DFT results

| Formula | Symmetry | System | Functional | Remark | Atomic volume [Å³/atom] | expt. |
|---|---|---|---|---|---|---|
| In₅N₃P₂ | R3m | - | MACE-MPA-0 (machine-learned potential) | - | 19.9 | - |
| CrFe5Pd2 | I4/mmm | - | r²SCAN | doubtful: the cells may be in different spin or electronic states, so their differences needn't come from the stated change | 13.3 | - |
| CoNb | Pm-3m | - | PET-OMat-S (machine-learned potential) | - | 14.8 | - |
| Ga₂Mg₂S₅ | P-3m1 | - | PET-OMat-S+D3(BJ) (machine-learned potential) | - | 19.9 | - |
| PPt₈Sc₂ | P4/mmm | at a pressure of 1.5 GPa | MACE-MPA-0 (machine-learned potential) | - | 15.8 | - |
| Cs2RhF6 | P-3m1 | - | HSE | - | 19.5 | - |
| VSe2 | P-3m1 | spins alternating (0001) planes | rev-vdW-DF2 | - | 19.6 | - |
| Ca3PdGa3Sn2 | P-62m | - | r²SCAN | - | 22.8 | - |
| NaNbO₆W | P-42₁m | - | GGA-PBEsol | - | 12.5 | - |
| Co₁₀Mn₈NiPd | I4/mmm | at a pressure of 7.5 GPa | GGA-PBEsol | - | 10.8 | - |
| Cr₃CsK₂Te₆ | C2/m | NSP calculation | r²SCAN | - | 27.4 | - |
| C₄Ge₂Sn₃V₃ | Pmm2 | - | r²SCAN | - | 17.0 | - |
| AlMo₄Ti₅ | P4/mmm | - | DFT-LDA | - | 15.1 | - |
| C₄H₇BrClNS₂ | Cc | - | GGA-PBEsol | - | 13.5 | - |
| Ge₂NbNi | P4/nmm | AFM stacking of FM (001) layers | GGA-PBEsol | - | 14.6 | - |
| LaFI2 | R3m | - | HSE06+D3 | - | 32.0 | - |
| C₄MoNb₆Ta | P3m1 | - | HSE | - | 13.7 | - |
| Li8SnSiO8 | Amm2 | - | r²SCAN | - | 9.7 | - |
| AgAsPdSbSr | P4/nmm | - | MACE-MPA-0 (machine-learned potential) | - | 23.8 | - |
| CS2 | R-3m | - | rVV10 | - | 25.1 | - |
| BrMnS₂Sb | C2/m | -3% isotropic strain within the (001) plane | GGA-PBEsol | - | 21.2 | unstrained BrMnS2Sb (C2/m): volume 23.38 Å³/atom (diffraction) |
| BeGa₂N₄Si | I-42m | - | MS1 | - | 9.8 | - |
| Co₃SnZn₂ | P-3m1 | - | PET-OMat-S (machine-learned potential) | - | 13.0 | - |
| BiO₄Sc | Cmmm | at a pressure of 6 GPa | r²SCAN | - | 12.5 | - |
| InO₆Sn₂Ta | Fm-3m | - | r²SCAN | - | 13.7 | - |
| Ni2Pd4Cu3In3 | P3m1 | at 6 GPa | GGA-PBEsol | - | 13.9 | - |
| ordered In₀.₂₅Al₀.₇₅As | Amm2 | - | PET-OMat-S+D3(BJ) (machine-learned potential) | - | 24.1 | - |
| CdRb₂SnTe₄ | I-42m | - | r²SCAN | - | 37.4 | - |
| FePTe | P2₁/c | - | r²SCAN | - | 16.5 | - |
| wurtzite TeZn | P6₃mc | uniaxial strain ε = +1% along [11-20] | DFT-LDA | - | 28.0 | unstrained TeZn (P63mc): volume 27.59 Å³/atom (diffraction) |
| C₇H₁₀NO₅P | P-1 | - | rVV10 | - | 9.1 | volume 9.23 Å³/atom (100 K, diffraction) |
| Nb4Mn4Ni4Tl3Ga | P-43m | - | HSE | not the ground state; doubtful | 16.2 | - |